DFT results

r²SCAN+D3(BJ) gives triclinic C10H6Br2AgI4N2 in P-1, #2 (pressurized to 3 GPa) a calculated bandgap of 0.00 eV.
vdW-DF-C09 predicts that triclinic CuWO4 (uniaxial strain ∥ [001]: +3%) has a DOS within ~0.4 eV of EF of 0.367 states/eV per atom.
revPBE0 gives α-P3N5 in C2/c a calculated bandgap of 5.92 eV. As measured, P3N5 (amorphous) has an optical gap of 5.1 eV (film, approximate value).
PET-OMat-S (machine-learned potential) gives tetragonal LaPtGaN in P4/nmm, #129 (uniaxial strain ∥ [100]: +1.2%) a strain energy of 0.630 meV atom⁻¹ and an applied uniaxial stress (σ > 0 for tension) of 0.901 GPa.
HSE06+BSE predicts that orthorhombic Al2TiO5 in Pnnm, #58 has an Eb^exc of the direct-exciton ground state of 1.270 eV, a lowest optically allowed excitonic transition energy of 4.444 eV and an index of refraction n at a wavelength of 589 nm accounting for electron-hole attraction of 1.899. As measured, Al2TiO5 (Cmcm) has a refractive index of 2.06 (at 589 nm, greatest principal value).
HSE06 predicts that MoN in P63/mmc has an average volume per atom of 9.8 Å³/atom. As measured, MoN (P63mc) has a volume of 10.01 Å³/atom (diffraction).
r²SCAN-L gives tetragonal TiTa4Cr5 in P4/mmm, #123 an average volume per atom of 14.6 Å³/atom.
TM predicts that NbSn2Te6 in C2/m (remark: doubtful: it includes the strain energy of another functional's geometry) has a heat of formation of -0.25 eV per atom.
PET-MAD-S 1.6 (machine-learned potential) gives Pb2CdSnS4 in I4/mmm an average volume per atom of 24.8 Å³/atom.
PBEsol gives reidite (ZrSiO4) (remark: doubtful) an electron effective mass m* of 3.44 m₀.
MACE-MPA-0+D3(BJ) (machine-learned potential) predicts that rhombohedral Mg4Zn3O7 in R-3m, #166 (14% unlike-species pairs, R-3m ordering) has a heat of formation of -2.33 eV per atom.
HSE06+D3 predicts that triclinic C6H2B2Cl2S4 in P-1, #2 (pressurized to 2 GPa) has an average volume per atom of 15.5 Å³/atom.